Computed values

orthorhombic NdNb3O9 (No. 33) by r²SCAN -> bulk modulus 177 GPa
hexagonal TiAs (No. 194), (10-12) facet by r²SCAN -> surface energy 1.37 J/m²
tetragonal Li2TiN2 (No. 142), (112) facet by r²SCAN -> ionization potential 3.48 eV
Y2GeO5 (C2/c) by HSE06 -> calculated band gap 5.83 eV
tetragonal Cs2CaH2F2 (No. 139) by an estimate of Ce³⁺'s light (PBEsol ΔSCF and a learned potential's force constants) -> estimated Stokes shift of Ce³⁺ 0.27 eV, estimated width of each of Ce³⁺'s two emission bands at 300 K 260 meV
rhombohedral TlMg6Zn7Te7Se7 (No. 146), (10-11) facet by r²SCAN -> surface energy 0.43 J/m²
infinite-layer BaFeO2 by r²SCAN -> largest atomic moment 3.32 μB, magnetisation 0.00 T, size of the spin polarisation at Fermi level 0.00 %, lead of parallel spins over the best other order -119 meV per magnetic atom
triclinic Sr2SnGe3(PO4)6 (No. 2) by r2SCANh -> volume 12.3 Å³ per atom
high-temperature GeSe2 by r2SCAN+rVV10 -> calculated band gap 1.85 eV [experimental value: band gap = 2.5 eV (crystalline)]
tetragonal LaBP2 (No. 122) by HSE06+D3 -> volume 17.1 Å³ per atom
monoclinic CrMoO4 (No. 12) by r2SCAN+U -> density 4.78 g/cm³, energy above competing phases 54 meV/atom
hexagonal K2F (No. 194) by r²SCAN -> density 1.68 g/cm³, energy above competing phases 139 meV/atom, cohesive energy 2.67 eV/atom, states at Fermi level 0.22 per eV per atom
monoclinic Lu2S3 (No. 12) by HSE06 -> calculated band gap 2.71 eV [experimental value: Lu2S3 (corundum, R-3c): band gap = 3.18 eV]
monoclinic FePd13 (No. 12), (201) facet by r²SCAN -> surface energy 1.61 J/m²
cubic YbPtCu4 (No. 216) by r²SCAN -> formation energy -0.35 eV per atom
hexagonal CuSb (No. 194), (10-10) facet by PBEsol -> surface energy 0.63 J/m²
Ta4Nb3Te14 (P3) by r2SCAN+rVV10 -> bulk modulus 33 GPa
orthorhombic Sn2TeSe (No. 26) by r2SCAN+rVV10 -> density 6.13 g/cm³, energy above competing phases 22 meV/atom, cohesive energy 3.36 eV/atom
orthorhombic NaTlSnO4 (No. 62) by r²SCAN -> volume 13.2 Å³ per atom
tetragonal Ge11Se20F4 (No. 81) by G0W0 from r2SCAN, before the exciton -> calculated band gap by G0W0, before the exciton 2.93 eV
tetragonal BaPa2P4 (No. 122), (211) facet by PBEsol -> surface energy 1.02 J/m²
NH4Cd2F5 (Pmmn) by r2SCAN+rVV10 -> net magnetic moment 0.00 μB per atom
orthorhombic Ir2Te3Se3 (No. 43), (100) facet by r2SCAN+rVV10 -> ionization potential 4.71 eV
trigonal Zr4VMo12SbO48 (No. 143) by r2SCAN+rVV10 -> shear modulus 20 GPa, Young's modulus 50 GPa